Calculated properties

Formula	Symmetry	Case	expt.	Theory	Remark	Result
Fe3Ni2	R-3m	(10-11) surface, 9.9 Å film	-	PBEsol	-	surface energy 2.70 J/m2
InSc₅N₆	Cmmm	O_N (site 3 of 4), 1/12 substitution	-	PBEsol	doubtful	substitution energy -2.90 eV
Mg5Ag2Zn5	Pm	-	-	PET-OMAD-S (machine-learned potential)	-	formation energy 0.00 eV/atom
AlInO₃	R3c	-	-	PBE	-	formation energy -2.23 eV/atom
Nb2C	P-3m1	(11-20) surface, 4.7 Å film	-	PBEsol	-	work function 3.48 eV
SnTiZr₂N₄Cl₄	Fmm2	-	-	LDA	-	volume 17.9 Å³/atom
AuBe5-type ZrNi5	F-43m	-	-	PBEsol	doubtful	density of states within about 0.4 eV of the Fermi level 1.163 states/eV per atom; spin polarisation near the Fermi level -13.36 %
NiPdGe₂	Pmn2₁	-	-	PBE	-	density of states within about 0.2 eV of the Fermi level 0.263 states/eV per atom
zinc blende ZnS	F4̄3m	-	band gap = 3.6 eV (sphalerite)	LDA	-	theoretical band gap 2.14 eV
In4GaP5	Imm2	-	Ga0.2In0.8P (alloy, F-43m): band gap = 1.54 eV (single crystal, 300 K, direct, absorption)	PBE	-	theoretical smallest direct gap 0.943 eV
Li (metallic lithium)	-	slab cut parallel to the (110) plane, approximately 7 Å thick, with Ag on the outermost Li sites	-	PBEsol	-	work function 4.14 eV
MoW₂NbS₈	P3m1	-	-	r2SCAN+D3(BJ)	-	lattice constant a 3.208 Å; lattice constant c 24.57 Å
Al₃Ga₂In₃P₃N₅	Cm	-	-	PET-OMat-S (machine-learned potential)	-	formation energy -0.32 eV/atom
IrSbTe(100) slab	Pca2₁	film thickness 9.6 Å	-	PBE	-	ionization potential 4.69 eV
VFeSi₂(100) slab	P2₁	film thickness 4.6 Å	-	PBE	doubtful	work function 4.54 eV
NiAs-type baria	P6₃/mmc	Vac_O⁰, 36-atom simulation cell, Ba-rich chemical potentials	-	PBEsol	doubtful: it includes the strain energy of another functional's geometry	formation energy 0.62 eV
VWN2	Imm2	-	-	BLYP	doubtful: it includes the strain energy of another functional's geometry	formation energy -0.61 eV/atom
CuPt-ordered GaP₀.₅As₀.₅	-	-	-	PET-OMAD-S (machine-learned potential)	-	volume 21.4 Å³/atom
MoWTaP₃	Cm	-	-	PBEsol	-	density of states within about 0.4 eV of the Fermi level 0.443 states/eV per atom
AlGaPAs(112̄0) slab	P3m1	film thickness 3.9 Å	-	HSE06@PBE	-	ionization potential 6.13 eV
Si3Ge2C3	Fmm2	-	-	PBEsol	-	volume 13.2 Å³/atom
In₄AgNi₃Co₃Pd	Pm	-	-	PBE	-	volume 17.1 Å³/atom
SnAu₂Sc₂Ge	P4̄m2	-	-	PBEsol	-	bulk modulus 104 GPa
zinc-blende beryllium telluride(110) slab	-	film thickness 6.0 Å	bulk BeTe (zincblende, F-43m): band gap = 2.7 eV	LAK	-	theoretical band gap 1.68 eV